With r2SCAN, we obtain for Ba2Rh2Ir2B (space group #44) a mass density of 10.30 g/cm3, a cohesive energy of 5.38 eV/atom and a density of states at the Fermi energy of 0.43 per eV per atom.
Calculations on MgCoNi2B2 (space group #171) with r2SCAN yield a modulus of rigidity (G) of 97 GPa and a Young's modulus of elasticity of 252 GPa.
With r2SCAN, we obtain for SrCO3 (space group P21/m) an average volume per atom of 13.3 Å³/atom. Measurements on SrCO3 (Pnma) find a volume of 12.84 Å³/atom (diffraction).
Calculations on LiMgBN2 (space group R3m) with r2SCAN yield an E_f of -1.06 eV/atom.